Formula  Symmetry  System  Theory  Result  lab value
tetragonal Pt₂Si  I4/mmm, no. 139  under an applied pressure of 2.5 GPa  DFT-PBEsol  elastic tensor component C13 205.6 GPa; elastic tensor component C33 271.8 GPa; elastic tensor component C44 67.68 GPa; Poisson's ratio (Voigt–Reuss–Hill average) 0.367; polycrystalline longitudinal elastic wave velocity vl 4.699 km s⁻¹; isotropic aggregate VS 2.153 km s⁻¹  -
rhombohedral WNbC  R3m, no. 160  -  DFT-PBEsol  elastic tensor component C13 191.4 GPa; elastic tensor component C33 488.4 GPa; elastic tensor component C44 32.66 GPa; ħω_p (directional average) 5.864 eV; in-plane Drude plasma frequency 5.989 eV; free-carrier plasma energy in the c direction 5.607 eV  -
tetragonal IrCu  P4/mmm, no. 123  -  DFT-PBE  elastic tensor component C13 195.1 GPa; elastic tensor component C33 235.4 GPa; elastic tensor component C44 98.14 GPa; Poisson's ratio (Voigt–Reuss–Hill average) 0.358; polycrystalline longitudinal elastic wave velocity vl 4.514 km s⁻¹; isotropic aggregate VS 2.126 km s⁻¹  -
hexagonal AlTi  P6₃/mmc, no. 194  -  DFT-PBEsol  elastic tensor component C13 76.13 GPa; elastic tensor component C33 231.7 GPa; elastic tensor component C44 79.76 GPa; ħω_p (directional average) 4.903 eV; in-plane Drude plasma frequency 5.403 eV; free-carrier plasma energy in the c direction 3.704 eV  -
rhombohedral ordered GeS₀.₅Te₀.₅  R3m, no. 160  -  rev-vdW-DF2  elastic tensor component C13 23.74 GPa; elastic tensor component C33 40.38 GPa; elastic tensor component C44 31.37 GPa; Poisson's ratio (Voigt–Reuss–Hill average) 0.240; polycrystalline longitudinal elastic wave velocity vl 3.690 km s⁻¹; isotropic aggregate VS 2.159 km s⁻¹  -
ZrMoN2  P-6m2  -  DFT-PBEsol  elastic tensor component C13 232.5 GPa; elastic tensor component C33 432.6 GPa; elastic tensor component C44 148.3 GPa; ħω_p (directional average) 3.392 eV; in-plane Drude plasma frequency 3.536 eV; free-carrier plasma energy in the c direction 3.083 eV  -
CdZnTe2  P-4m2  -  DFT-PBEsol  elastic tensor component C13 38.87 GPa; elastic tensor component C33 62.60 GPa; elastic tensor component C44 24.38 GPa; Poisson's ratio (Voigt–Reuss–Hill average) 0.328; polycrystalline longitudinal elastic wave velocity vl 3.483 km s⁻¹; isotropic aggregate VS 1.762 km s⁻¹  -
wurtzite AlAs  P6₃mc, no. 186  -  DFT-PBEsol  elastic tensor component C13 36.38 GPa; elastic tensor component C33 147.4 GPa; elastic tensor component C44 31.12 GPa; Poisson's ratio (Voigt–Reuss–Hill average) 0.275; empirically predicted hardness HV 5.768 GPa; polycrystalline longitudinal elastic wave velocity vl 5.775 km s⁻¹  AlAs (F-43m): Knoop hardness 5 GPa, longitudinal speed of sound 5.7 km/s (approximate, derived from GaAs/AlAs superlattice line frequencies with elastic model, along growth axis, Raman folded acoustic phonons); AlAs (zincblende, F-43m): Poisson's ratio 0.3
TiVC2  P4/mmm  -  DFT-PBEsol  elastic tensor component C13 122.2 GPa; elastic tensor component C33 655.9 GPa; elastic tensor component C44 191.6 GPa; Poisson's ratio (Voigt–Reuss–Hill average) 0.208; polycrystalline longitudinal elastic wave velocity vl 10.28 km s⁻¹; isotropic aggregate VS 6.244 km s⁻¹  -
trigonal HfMoN  P3m1, no. 156  -  DFT-r2SCAN  elastic tensor component C13 150.3 GPa; elastic tensor component C33 446.1 GPa; elastic tensor component C44 103.1 GPa; ħω_p (directional average) 4.600 eV; in-plane Drude plasma frequency 4.483 eV; free-carrier plasma energy in the c direction 4.826 eV  -
hexagonal NbB₂  -  -  DFT-PBEsol  elastic tensor component C13 190.4 GPa; elastic tensor component C33 478.6 GPa; elastic tensor component C44 236.6 GPa; Poisson's ratio (Voigt–Reuss–Hill average) 0.204; polycrystalline longitudinal elastic wave velocity vl 9.285 km s⁻¹; isotropic aggregate VS 5.659 km s⁻¹  -
α-NiS  -  -  DFT-PBEsol  elastic tensor component C13 116.9 GPa; elastic tensor component C33 245.1 GPa; elastic tensor component C44 10.42 GPa; ħω_p (directional average) 4.645 eV; in-plane Drude plasma frequency 4.013 eV; free-carrier plasma energy in the c direction 5.704 eV  -
tetragonal Sc₂GaN₃  I4/mmm, no. 139  uniaxial strain ε = -1.5% along [001]  DFT-PBEsol  elastic tensor component C13 146.8 GPa; elastic tensor component C33 424.2 GPa; elastic tensor component C44 156.8 GPa; ΔE vs. the undeformed cell 2.419 meV per atom; σ (uniaxial, tension positive) -4.725 GPa; Poisson's ratio (Voigt–Reuss–Hill average) 0.223  -
tetragonal InB₃P₄  I4̄2m, no. 121  -  DFT-PBEsol  elastic tensor component C13 79.62 GPa; elastic tensor component C33 227.3 GPa; elastic tensor component C44 110.6 GPa; Poisson's ratio (Voigt–Reuss–Hill average) 0.206; empirically predicted hardness HV 14.18 GPa; polycrystalline longitudinal elastic wave velocity vl 8.031 km s⁻¹  -
hexagonal TiTaN₂  P6̄m2, no. 187  -  DFT-r2SCAN  elastic tensor component C13 150.4 GPa; elastic tensor component C33 665.2 GPa; elastic tensor component C44 123.3 GPa; ħω_p (directional average) 4.344 eV; in-plane Drude plasma frequency 3.403 eV; free-carrier plasma energy in the c direction 5.783 eV  -
tetragonal In₂AlP₂As  I4̄m2, no. 119  -  DFT (LDA)  elastic tensor component C13 57.94 GPa; elastic tensor component C33 101.2 GPa; elastic tensor component C44 45.96 GPa; Poisson's ratio (Voigt–Reuss–Hill average) 0.293; empirically predicted hardness HV 5.344 GPa; polycrystalline longitudinal elastic wave velocity vl 5.136 km s⁻¹  -